SCAN+rVV10 predicts that PdIn in C2/m has a formation energy from the elements of -0.56 eV/atom. Experimentally, PdIn (Pm-3m) has a formation enthalpy of -122.8 kJ/mol, or -0.6364 eV/atom (powder, 320 K, liquid-tin solution calorimetry). r²SCAN gives monoclinic Ag2NiPbO4 in P2/m (remark: not the ground state) a formation energy from the elements of -0.75 eV/atom.